First-principles data

Q: What does HSEsol give for rhombohedral BiAlO3?
A: The calculated Eg (direct) is 4.200 eV.

Task: estimate the LDA result for Al3 Ga3 In2 N8 (space group Pm) (+0.5% biaxial strain in the (100) plane).
Answer: electron band mass 0.19 mₑ

Task: estimate the r2SCAN result for Nb1 Ru2 Si2 Zr1 (space group Pm).
Answer: density of states within about 0.4 eV of the Fermi energy 0.567 states/eV per atom

Q: What does PBEsol give for orthorhombic perovskite TiFeO3 (+2% biaxial strain in the (100) plane) (remark: not the ground state)?
A: The maximum site-projected spin moment is 3.580 Bohr magnetons, the E_strain is 6.188 meV atom⁻¹ and the mean biaxial stress (tension positive) is 5.316 GPa.
Experiment gives unstrained TiFeO3 (ilmenite, R-3) an ordered moment of 4 μB (for Fe).

Q: What does LDA give for AgInSe2 (space group R3m)?
A: The density of states within about 0.2 eV of the Fermi energy is 0.179 states/eV per atom, the average electron speed at the Fermi level is 2.920 10⁵ m/s and the energy relative to the I-42d phase is 69.40 meV atom⁻¹.

Q: What does PBEsol give for Al8 Pt1 Rh2 Ru1 (space group C2/m)?
A: The density of states within about 0.4 eV of the Fermi energy is 0.397 states/eV per atom.

Task: estimate the PBEsol result for Hf2 N6 V1 Zr3 (space group C2).
Answer: V/N 11 Å3/atom

Task: estimate the PBE0@PBE result for TlI-type SnS (+1.6% uniaxial strain along [001]) (remark: doubtful).
Answer: calculated Eg (direct) 1.948 eV
Experimentally, unstrained SnS (alpha-SnS, orthorhombic Pnma) has a smallest direct gap of 1.3 eV (single crystal, 300 K, spectroscopic ellipsometry).

Task: estimate the PET-OMat-S (machine-learned potential) result for S3 Se1 V2 (space group P-6m2) (P-6m2 order with 20% unlike pairs) (remark: doubtful: it includes the strain energy of another functional's geometry).
Answer: configurational energy (P3m1 ordering taken as zero) -0.938 meV atom⁻¹

Q: What does PBE give for In2AsSb (space group Cm)?
A: The density of states within about 0.2 eV of the Fermi energy is 0.406 states/eV per atom.

Q: What does WC give for InAlCO (space group P3m1) (+2.4% biaxial strain in the (0001) plane, other dimensions held) (remark: doubtful: the average over energy may be far from the value at the Fermi level itself, and can even change the other way)?
A: The density of states within about 0.2 eV of the Fermi energy is 0.147 states/eV per atom.

Task: estimate the revPBE result for Co1 Cu1 O8 Rh4 (space group F-43m).
Answer: net magnetization 0.3 μ_B/atom

Task: estimate the r2SCAN result for Hf1 O2 (space group Pbca).
Answer: V/N 12 Å3/atom
As measured, it has a volume of 11.04 Å³/atom (diffraction).

Task: estimate the MACE-MPA-0 (machine-learned potential) result for In1 N4 Sc1 Y2 (space group R-3m).
Answer: E_f -1.3 eV atom⁻¹

Task: estimate the LDA result for Al2 As1 Sb1 (space group P-4m2).
Answer: lowest Γ-point phonon frequency excluding acoustic modes (imaginary reported as negative) 78.81 cm⁻¹

Task: estimate the PBEsol result for a sheet of Ca1 Cl2 (-1.5% uniaxial strain in its plane, at right angles to a shortest lattice vector) (remark: doubtful).
Answer: electron band mass 0.92 mₑ

Q: What does RPBE give for Hf1 Mo1 N3 Ti1 (space group P3m1)?
A: The V/N is 11 Å3/atom.

Task: estimate the GFN1-xTB (tight binding) result for Cu.
Answer: isotropic shear modulus μ (Hill approximation) 18.38 GPa, Hill-averaged Young's modulus 50.81 GPa, elastic constant C11 86.77 GPa, elastic constant C12 64.66 GPa, elastic constant C44 25.83 GPa and Poisson's ratio (Hill) 0.382
As measured, Cu (Fm-3m) has a shear modulus of 48 GPa (bulk), a Young's modulus of 117 GPa (hard temper), a C11 of 168 GPa (fcc, single crystal), a C12 of 123 GPa (fcc, single crystal, 298 K), a C44 of 75.3 GPa and a Poisson's ratio of 0.35 (298 K).

Q: What does HSE06@PBE give for Ge3 N8 Sn3 (space group R3) (-2.4% biaxial strain in the (0001) plane, other dimensions held)?
A: The calculated band-gap energy is 2.2 eV.

Q: What does PBE give for B2 Nb1 Ti1 (space group P4/mmm) (on the lattice of TiNbC2)?
A: The elastic constant C13 is 118.2 GPa, the elastic constant C33 is 676.7 GPa, the elastic constant C44 is 104.9 GPa, the Drude ħω_p (rms average over x, y and z) is 6.509 eV, the in-plane Drude plasma frequency is 6.439 eV and the ħω_p,c is 6.649 eV.

Q: What does PBEsol give for Hf2 N5 Ti2 V1 (space group C2/m) (+2% biaxial strain in the (001) plane)?
A: The V/N is 10 Å3/atom.

Task: estimate the AM05 result for Al1 O3 Sc1 (space group R32) (remark: doubtful).
Answer: electron band mass 3.19 mₑ

Task: estimate the PBEsol result for a sheet of Cd1 O4 Sn3 (on the lattice of PbSn3O4) (remark: doubtful).
Answer: VBM depth below vacuum 4.5 eV

Q: What does PBE give for zinc-blende GaP (space group F-43m)?
A: The empirical Vickers hardness estimate is 7.410 GPa, the isotropic aggregate VP is 6.065 km/s, the transverse wave speed cT in a polycrystalline solid is 3.536 km/s and the Debye temperature ΘD from the average sound velocity is 421.3 K.
In the lab, it shows a hardness of 940 kgf/mm² (zincblende), a longitudinal speed of sound of 6.33 km/s, a transverse speed of sound of 3.75 km/s and a Debye temperature of 435 K.

Task: estimate the PET-OMat-S (machine-learned potential) result for Cd3 S2 Se2 Zn1 (space group Cmm2).
Answer: V/N 26 Å3/atom

Q: What does LDA give for As2 Br2 Ga1 Ta1 (space group Pm)?
A: The directional harmonic mean hole mass ⟨1/mh*⟩⁻¹ is 0.571 mₑ.

Q: What does bond-order (force field) give for Cd3 Se1 Te2 (space group C2) (+3% biaxial strain in the (001) plane) (remark: doubtful: it relaxed to a cell whose proportions differ from the given one's by over 8%)?
A: The E_strain is 6.253 meV atom⁻¹ and the mean biaxial stress (tension positive) is 1.168 GPa.

Task: estimate the PBE result for H4 K4 Ni1 Pt1 (space group P4/mmm) (-3% uniaxial strain along [110]).
Answer: E_strain 2.171 meV atom⁻¹ and uniaxial stress σ (positive in tension) -1.165 GPa

Q: What does r2SCAN give for Al1 As3 In2 (space group P3m1)?
A: The calculated band-gap energy is 0.7 eV.

Q: What does GFN1-xTB (tight binding) give for Ge5 Si1 Sn2 (space group P3m1)?
A: The V/N is 26 Å3/atom.

Task: estimate the LDA result for Fe1 Li2 O3 (space group Cmc2_1) (remark: doubtful: it includes the strain energy of another functional's geometry).
Answer: E_f -1.8 eV atom⁻¹

Q: What does GW (G0W0@PBE) give for cristobalite-type BAsO4?
A: The calculated band-gap energy is 7.2 eV.